First-principles data

HfSeTe, 2D form, biaxial in-plane strain ε = +1.5%
functional: DFT-PBEsol
lowest optical phonon frequency at Γ (imaginary shown as negative): 88.24 cm-1

Mg2Hg2SeTe3 (Pmm2)
functional: DFT-PBE
ΔHf: -0.55 eV atom⁻¹

In8Se7S (P3m1)
functional: MACE-MPA-0+D3(BJ) (machine-learned potential)
ΔHf: -0.51 eV atom⁻¹

Sn4Ge4Te9S3 (P1), ε = -4.5% along [100], all other strain components zero
functional: HSE06@PBE
computed minimum direct band gap: 0.753 eV

InGa3Te4 (P3m1)
functional: PBE+D3(BJ)
ΔHf: -0.29 eV atom⁻¹

K4CrPtF12 (R-3m)
functional: DFT-HSE06
net magnetic moment μ: 0.11 μB/atom

Pb8Cd2S5Te5 (Cm), under uniaxial strain of -2% in the [100] direction
functional: HSE06@PBE
computed bandgap: 1.10 eV

moissanite-6H (silicon carbide), input structure in space group P63mc
functional: DFT-PBE
relative energy vs. the R3m polymorph: -0.26 meV per atom

γ′-trinickel aluminide (Pm-3m), under uniaxial strain of +1.6% in the [001] direction
functional: DFT-PBEsol
DOS near EF (about ±0.2 eV): 0.914 states/eV per atom
average Fermi velocity: 2.374 10⁵ m/s
spin polarization near EF: -38.58 %
maximum site-projected spin moment: 0.237 μB
strain energy: 1.188 meV per atom
uniaxial stress (tension positive): 2.269 GPa
expt.: unstrained Ni3Al (cubic Cu3Au type (L1_2), Pm-3m): ordered moment 0.075 μB (for Ni, magnetisation)

Na3Li2F5 (R-3m), ε = +4.5% along [0001], all other strain components zero
functional: DFT-PBE
computed bandgap: 6.61 eV

Sn3Si (R3m)
functional: DFT-r2SCAN
remark: doubtful
DOS near EF (about ±0.2 eV): 0.036 states/eV per atom

MoSiC2 (P3m1), +0.8% biaxial strain parallel to (0001)
functional: PET-OMat-S (machine-learned potential)
lowest optical phonon frequency at Γ (imaginary shown as negative): 140.7 cm-1

Mg2Sn3O5 (R3m)
functional: DFT-r2SCAN
remark: doubtful: so small a gap may close between the k-points
computed bandgap: 0.04 eV

vacancy-ordered double perovskite cesium tellurium chloride (Fm-3m)
functional: DFT-PBEsol
remark: without LO-TO splitting
ω_max(Γ): 278 cm-1
expt.: highest zone-centre phonon 286 cm⁻¹ (powder, Raman)

Pd4Co2Si3 (Amm2)
functional: DFT-PBE
DOS near EF (about ±0.2 eV): 0.589 states/eV per atom
spin polarization near EF: -21.01 %
maximum site-projected spin moment: 0.377 μB

Si2CGe (P3m1)
functional: rev-vdW-DF2
DOS near EF (about ±0.4 eV): 0.225 states/eV per atom

CuCdAsBr, 2D form, fixed CuZnAsBr cell
functional: DFT-PBEsol
WF: 4.99 eV

SRO (Imma), +3% biaxial strain parallel to (001)
functional: DFT-PBEsol
a-axis length: 5.651 Å
lattice constant b: 8.010 Å
c: 5.441 Å
volumetric mass density: 6.383 g cm⁻³
mean nearest-neighbour (NN) spacing: 2.085 Å
minimum first-shell distance around Sr: 2.453 Å
expt.: unstrained SrRuO3 (orthorhombic, Pnma): density 6.484 g/cm³

HfTi2WO8 (Imm2)
functional: DFT-r2SCAN
volumetric mass density: 7.227 g cm⁻³
mean nearest-neighbour (NN) spacing: 1.980 Å
a-axis length: 6.589 Å
lattice constant b: 6.676 Å
c: 6.122 Å
average W-site bond length (6 nearest neighbors): 2.003 Å

w-boron nitride (P63mc)
functional: AM05
computed minimum direct band gap: 8.190 eV
expt.: BN (hexagonal (layered), P63/mmc): smallest direct gap 6.42 eV (film, 300 K, photocurrent excitation spectroscopy)

platinum, at 5 GPa
functional: DFT-PBE
average volume per atom: 15.2 Å³/atom
expt.: Pt (Fm-3m) at ambient pressure: volume 15.09 Å³/atom (diffraction)

yttrium orthoaluminate (R3m)
functional: rSCAN
ΔHf: -3.24 eV atom⁻¹
expt.: YAlO3 (perovskite, Pnma): formation enthalpy -1813.4 kJ/mol (298 K)

CdCoBr4, sheet, -2% biaxial strain in its plane
functional: DFT-PBE
WF: 6.04 eV

Mg7PbSe6Te2 (Amm2), +2.4% uniaxial strain along [001]
functional: DFT-PBEsol
mh* (harmonic average over directions): 2.072 m₀
strain energy: 1.034 meV per atom
uniaxial stress (tension positive): 0.497 GPa